r2SCAN shifted to the HSE06 gap predicts that CuAu-ordered GaAlN2 (P-4m2) has a refractive index at long wavelengths of 2.12, an electronic permittivity of 4.47, a refractive index at 589 nm of 2.16, a birefringence at long wavelengths of 0.006, a birefringence at 589 nm of 0.005 and a Abbe number of 33. Measurements on Al0.5Ga0.5N (alloy, P63mc) find an electronic permittivity of 4.4 (film, in the basal plane, infrared ellipsometry).
r2SCAN gives tetragonal Fe4CoPtSi2 (P-4m2) a plasma frequency of 5.12 eV, a rms Fermi velocity of 7.66 ×10⁵ m/s, a resistivity times mean free path of 15.0 ×10⁻¹⁶ Ω m², a lowest plasma frequency of 5.00 eV, a highest plasma frequency of 5.17 eV and a resistivity times mean free path along best axis of 14.5 ×10⁻¹⁶ Ω m².
r2SCAN gives tetragonal TmZnSn2 (P4/nmm) an absorption of a small sphere in water (400 to 700 nm) of 11 μm²/μm³ and an absorption of a small sphere in water (700 to 1350 nm) of 6.0 μm²/μm³.
r2SCAN predicts that monoclinic Li2YbGeOS3 (Cm) has a r2SCAN gap without the coupling of 0.51 eV.
r2SCAN gives tetragonal V4Al3 (I4/mmm) a mean Bader basin volume (V) of 13.6 Å³ and a mean Bader basin volume (Al) of 15.0 Å³.
r2SCAN+U gives triclinic YbGe2VO7 (P1) a volume of 12.4 Å³ per atom.
r2SCAN gives tetragonal Ir2ZrGa (I4/mmm) an absorption of a small sphere in water (400 to 700 nm) of 10 μm²/μm³ and an absorption of a small sphere in water (700 to 1350 nm) of 2.5 μm²/μm³.
r2SCAN predicts that orthorhombic SrGa2S4 (Cccm) has a shear modulus of 24.3 GPa, a Young's modulus of 60.5 GPa, a Poisson ratio of 0.24, a density of 3.53 g/cm³, a hydrostatic bulk modulus of 37.7 GPa and a universal anisotropy index of 0.55.
r2SCAN predicts that tetragonal CrMn2GaC (P4/mmm) has a largest spin moment within a sphere of 2.95 μB and a best other order less best altermagnet of -171 meV per magnetic atom.
r2SCAN gives orthorhombic Y4CN (Imma) a unscreened plasma energy of free electrons of 2.58 eV, a lowest plasmon of 12.57 eV, a sunlight absorbed by an opaque piece of 61 %, a daylight through a 10 nm film of 44 %, a width of hyperbolic range of 0.00 eV and a mean interband ε2 from 800 to 2500 nm of 14.
HSE06 gives Rb2KUO4 (C2/m) a sizes of the largest moments within atomic spheres (U) of 0.84 μB.
r2SCAN predicts that monoclinic Hf2Ti4Sn3C3 (C2/c) has a calculated band gap of 0.00 eV.
r2SCAN gives the 193Ir Mössbauer spectrum of Co2Rh3Ir3 (Immm) a mean isomer shift against Ir metal of 0.55 mm/s.
r2SCAN predicts that hexagonal LiBa3RuIrO9 (P63mc) has a calculated band gap of 0.62 eV.
r2SCAN+rVV10 gives triclinic C26H24N6O4 (P-1) a distance to the next valence band of 0.02 eV.
r2SCAN gives orthorhombic Rb2Na3InO4 (Pnnm) a mean Bader basin volume (Rb) of 26.0 Å³, a mean Bader basin volume (Na) of 8.8 Å³, a mean Bader basin volume (In) of 16.0 Å³ and a mean Bader basin volume (O) of 20.0 Å³.